Computed values

Experimentally, SiO2 (P3221) has a volume of 12.56 Å³/atom (298 K, diffraction). When β-cristobalite SiO2 [#122] is calculated with revPBE+D3(BJ), the volume is 13.9 Å3/atom.
In experiments on unstrained YNbO4 (M fergusonite (monoclinic), C2/c), the highest zone-centre phonon is 815 cm⁻¹ (powder, Raman-active modes only, Raman spectroscopy). When monoclinic YNbO4 (+1.5% uniaxial deformation along [001]) is calculated with DFT (PBEsol) (remark: without LO-TO splitting), the highest Γ-point phonon frequency is 791 1/cm.
When In4Al4P4Sb3As [R3m] is calculated with AM05, the theoretical band gap E_g is 0.29 eV.
We ran PET-MAD-S 1.6 (machine-learned potential) on mercury bismuth oxide (HgBiO2) [#99] (under an applied pressure of 4 GPa) and found that its volume is 16.6 Å3/atom.